At the DFT (PBEsol) level, Ca2 In1 N1 (space group Cmcm) shows a density of 4.068 g/cm³, a mean distance to the nearest neighbour of 2.494 Å, a lattice constant a of 3.459 Å, a lattice constant b of 19.99 Å, a lattice constant c of 4.934 Å and a mean distance from In to its 13 nearest neighbours of 3.492 Å. When Ca2 In1 N1 (Cmcm) is measured, a = 3.532, b = 20.204, c = 4.969 Å (X-ray diffraction, on the paper's own axes). When Ca2 In1 N1 (orthorhombic) is measured, the density is 3.915 g/cm³ (single crystal, 160 K, X-ray density from lattice parameters).

According to AM05, a (101) slab of ordered Na₂S₀.₅Se₀.₅ (space group P4/mmm) (7.7 Å film) has an ionization potential of 3.74 eV.

At the MACE-MPA-0 (machine-learned potential) level, Bi1 Ge2 Sb1 Te5 (space group Cm) shows an energy of mixing from Ge2Sb2Te5 and Ge2Bi2Te5 in the Cm structure of 0.324 meV/atom.

According to SevenNet-l3i5+D3(BJ) (machine-learned potential), the neutral N vacancy (V_N) (next to 2 Al and 4 Ga) in ordered Ga₀.₅Al₀.₅N (space group P4/mmm) (under +0.8% of biaxial strain in the (001) plane, 32-atom cell, from the pure elements) has a formation energy of 3.47 eV.

According to MACE-MPA-0 (machine-learned potential), the neutral O vacancy (V_O) (next to 1 Ga) in Cu1 Ga1 In1 O4 (space group R3m) (28-atom cell, from the pure elements) has a formation energy of 3.05 eV.

According to optB88-vdW, a sheet of Sn3S2Se4 (space group Cm) (1 layer) (remark: doubtful) has an ionization potential of 6.17 eV.

At the DFT (PBEsol) level, neutral O in an interstitial position (Oᵢ) in tellurium (space group Pm3̄m) (32-atom cell) shows a density of states within about 0.4 eV of the Fermi level of 0.556 states/eV per atom.

According to DFT (PBEsol), a neutral Sc vacancy (site 1 of 2) in Sc3AlN4 (space group C2/m) (32-atom cell, from the pure elements) has a formation energy of 9.12 eV.

According to PW91, a (110) slab of ordered CuHg₀.₅Zn₀.₅ (space group Pmmm) (6.4 Å film) has a work function of 4.64 eV.

According to DFT (PBE), a neutral H interstitial in Cu (space group Fm-3m) (27-atom cell, from the pure elements) has a formation energy of 0.49 eV.

According to r2SCAN+SOC, a (112̄0) slab of Pb1 Si7 (space group R3m) (9.9 Å film) has a work function of 4.59 eV.

At the DFT (PBEsol) level, a (100) slab of indium sesquioxide (space group Pbcn) (4.0 Å film) shows an electron affinity of 5.19 eV. In experiments on In2O3 (Ia-3), the electron affinity is 4.5 eV.

At the optB88-vdW level, Bi incorporated on the Te sublattice (Bi_Te) (next to 3 Re) in Mo1 Re1 S2 Te2 (space group P3m1) (1 in 8) (remark: doubtful: it includes the strain energy of another functional's geometry) shows a substitution energy of -0.11 eV.

According to PET-MAD-S 1.6 (machine-learned potential), MnP-type palladium monosilicide (space group Pnma) has a formation energy of -0.51 eV per atom. In experiments on it, the formation enthalpy is -57.8 kJ/mol.

At the r2SCAN meta-GGA level, a (010) slab of As1 Ga1 In2 Sb2 (space group Imm2) (19.9 Å film) shows an electron affinity of 4.51 eV.

According to HSE06 hybrid DFT, a two-dimensional (2D) nanosheet of ordered Cd₀.₅Zn₀.₅PS₃ (space group C2) (2 layers) has a calculated smallest direct gap of 3.614 eV.